Within r2SCAN, Ca2Cu3AlSi4 in P-4m2, tetragonal is found to have a DOS at the Fermi level of 0.22 per eV per atom. PbFe2(SeO3)4 in P1, triclinic was studied in r2SCAN+U, where its magnetic moment per atom equals 0.00 μB/atom. Sr2Rh3Zn in R-3m, rhombohedral was studied in r2SCAN, where its real part ε_1 of the complex permittivity for 633 nm light equals -3.9 and its ε″(633 nm) equals 18. La2Au3Zn2 in Cmcm, orthorhombic was studied in r2SCAN, where its zinc electric field gradient (V_zz) equals -4.14 ×10²¹ V/m², its EFG asymmetry (Zn) equals 0.44, its size of the Zn NMR quadrupolar coupling C_Q equals 12.2 MHz and its highest zero-field quadrupole resonance frequency of the Zn nuclei equals 3.53 MHz. LaNiZnSn2 in P4/nmm, tetragonal was studied in r2SCAN, where its DOS at the Fermi level equals 0.37 per eV per atom. Within r2SCAN, VFe2Ir in P4/mmm, tetragonal is found to have a mean Bader charge on vanadium atoms of 1.09 e, a mean Bader charge on iron atoms of 0.16 e and a mean Bader charge on iridium atoms of -1.42 e. Within r2SCAN+U, copper(II) hydrogen selenite (Cu(HSeO3)2) in P2_1/c, monoclinic is found to have a Cu 3d PDOS per atom integrated over occupied states of 9.2, an occupied Cu 3d band centre relative to the VBM of -2.95 eV, a H 1s PDOS per atom integrated over occupied states of 0.4, an occupied H 1s band centre relative to the VBM of -6.77 eV, a Se 4p PDOS per atom integrated over occupied states of 2.1 and an occupied Se 4p band centre relative to the VBM of -4.77 eV. CaAuSi in Imm2, orthorhombic was studied in r2SCAN, where its real part ε_1 of the complex permittivity for 633 nm light equals 9.6 and its ε″(633 nm) equals 14. Within r2SCAN+U+rVV10, Tl5FeBr8 in I-4, tetragonal is found to have a magnitude of the spin contribution to the iron magnetic moment in the presence of SOC of 3.88 μB. Th2Fe17 in R-3m, rhombohedral was studied in r2SCAN, where its unscreened Drude plasma frequency ħω_p equals 3.05 eV, its lowest unscreened intraband plasma energy over electric-field directions equals 2.96 eV, its energy of the lowest plasmon mode equals 9.16 eV, its solar-weighted absorptance of an optically thick sample equals 40 %, its luminous transmittance T_lum for a 10 nm thin film equals 20 % and its spectral width of the hyperbolic regime equals 0.00 eV. Within r2SCAN, LaPdPtAl in P-6m2, hexagonal is found to have an imaginary part of the dielectric constant due to interband transitions at 0.5 eV of 74, an imaginary part of the dielectric constant due to interband transitions at 0.75 eV of 50, an imaginary part of the dielectric constant due to interband transitions at 1 eV of 34, an imaginary part of the dielectric constant due to interband transitions at 1.25 eV of 24, an imaginary part of the dielectric constant due to interband transitions at 1.5 eV of 13 and an imaginary part of the dielectric constant due to interband transitions at 2 eV of 8.9. C12H6O2S2 in P2_1/c, monoclinic was studied in r2SCAN+rVV10, where its ΔE_hull equals 330 meV per atom, its energy of cohesion equals 5.37 eV atom⁻¹ and its ρ_calc equals 1.70 g/cc. Within r2SCAN, La3Ir2Si4 in C2/m, monoclinic is found to have a DOS at the Fermi level of 0.36 per eV per atom. Within r2SCAN+rVV10, C6H8IN3O2 in P-1, triclinic is found to have a calculated smallest direct gap including spin–orbit coupling (SOC) of 2.43 eV. RbTl2F3 in Pmc2_1, orthorhombic was studied in r2SCAN+rVV10, where its mean Bader charge on rubidium atoms equals 0.89 e, its mean Bader charge on thallium atoms equals 0.76 e and its mean Bader charge on fluorine atoms equals -0.81 e. Within HSE06, AgCuSe4 in P2/c is found to have a calculated band gap E_g of 0.00 eV. La5Ag2In in I4/mcm, tetragonal was studied in r2SCAN, where its magnetic moment per atom equals 0.12 μB/atom. AuSn in Fm-3m, cubic was studied in r2SCAN, where its compression modulus equals 82 GPa. Ti4RhZn in P4/mmm, tetragonal was studied in r2SCAN, where its imaginary part of the dielectric constant due to interband transitions at 3 eV equals 13 and its imaginary part of the dielectric constant due to interband transitions at 5 eV equals 8.3. Within r2SCAN+rVV10, Cs2PdI2Cl2 in Cmmm, orthorhombic is found to have a minimum palladium–chlorine bond distance d_min of 2.32 angstrom, a minimum palladium–iodine bond distance d_min of 2.65 angstrom and a minimum cesium–chlorine bond distance d_min of 3.46 angstrom. ferric arsenate (FeAsO4) in P3_121, trigonal was studied in r2SCAN+U, where its Bader volume averaged over Fe sites equals 9.8 Å^3, its Bader volume averaged over As sites equals 7.7 Å^3 and its Bader volume averaged over O sites equals 17.7 Å^3. Th2RuPt3Si4 in P-4m2, tetragonal was studied in r2SCAN, where its Th 6d PDOS per atom integrated over occupied states equals 2.9, its thorium 6d band centre (filled states only, Fermi level at zero) equals -3.05 eV, its Th 5f PDOS per atom integrated over occupied states equals 0.6, its thorium 5f band centre (filled states only, Fermi level at zero) equals -2.19 eV, its Ru 4d PDOS per atom integrated over occupied states equals 7.4 and its ruthenium 4d band centre (filled states only, Fermi level at zero) equals -2.69 eV. Within r2SCAN+rVV10, ZnAu2F8 in C2/m, monoclinic is found to have a cell volume per atom of 13.4 Å3/atom. In the lab, ZnAu2F8 (P21/c) shows a volume of 14.07 Å³/atom (diffraction). Within HSE06, Na4PrPu3S8 in R-3m, rhombohedral (remark: 4f levels left out) is found to have a calculated band gap E_g of 2.31 eV.